formula, symmetry, system, theory, remark, result, measured
orthorhombic Br₂LiO₄Sb₃, "Amm2, #38", +1% equibiaxial strain in (100), r²SCAN, -, direction-averaged hole mass m_h (harmonic mean) 0.960 m_e; E(ε) − E(0) 1.383 meV per atom; average of the two in-plane principal stresses (tension taken as positive) 1.218 GPa, -
trigonal Al₃B₅N₅P₃, "P3m1, #156", -, MACE-MPA-0 (machine-learned potential), doubtful: it includes the strain energy of another functional's geometry, formation enthalpy -0.27 eV atom⁻¹, -
monoclinic CrN₂Ta, "Cm, #8", -, HSE, -, magnetic moment 0.00 μ_B/atom, -
FePd, R-3m, -, GGA-PBEsol, -, mass per unit volume 10.13 g/cc; ⟨d_NN⟩ 2.644 angstrom; cell parameter a 2.675 angstrom; length of lattice vector c 12.88 angstrom; shortest interatomic distance involving Pd 2.644 angstrom, -
Cu5O8, F-43m, -, PET-OMat-S (machine-learned potential), without LO-TO splitting, top zone-centre optical mode 557 cm-1, -
tetragonal O₆PbRuSr₂, "P4/mmm, #123", -, SevenNet-l3i5 (machine-learned potential), -, Voigt–Reuss–Hill shear modulus 55.75 GPa; modulus of elasticity (Hill average) 145.2 GPa; stiffness matrix element C11 248.0 GPa; stiffness matrix element C12 69.64 GPa; stiffness matrix element C13 62.59 GPa; stiffness matrix element C33 219.0 GPa, -
TiNb2NiCu6, P4mm, -, DFT-LDA, -, formation enthalpy 0.00 eV atom⁻¹, -
monoclinic F₂NiS₂, "C2/m, #12", -, rev-vdW-DF2, -, volume 15.4 Å^3/atom, -
CaScAl6, P4/mmm, -, GGA-PBEsol, -, formation enthalpy -0.32 eV atom⁻¹, -
Sn4Si9C, Cm, "+1.6% uniaxial strain along [001], other dimensions held", GGA-PBEsol, -, E(ε) − E(0) 2.683 meV per atom; tension-positive uniaxial stress 2.485 GPa, -
trigonal F₆HfLi₂, "P3̄1m, #162", -, GGA-PBEsol, -, volume 11.0 Å^3/atom, "volume 11.06 Å³/atom (293 K, diffraction)"
tetragonal Ge₂LuNi₂, "I4/mmm, #139", -, MACE-MPA-0 (machine-learned potential), -, formation enthalpy -0.65 eV atom⁻¹, -
Zr5Ir4Co, P4/mmm, -, r²SCAN, -, magnetic moment 0.11 μ_B/atom, -
rhombohedral C₅Si₂Ta₂W, "R3m, #160", -, HSE, -, density of states N(E) averaged over approximately E_F ± 0.2 eV 0.285 states/eV per atom, -
trigonal C₆N₆Na₂Pt, "P3̄1m, #162", -, mTASK, doubtful, electron effective mass m* 4.82 m_e, -
CdHgS2, Pna21, +0.75% biaxial strain in the (001) plane, r²SCAN, -, calculated energy band gap 0.72 eV, -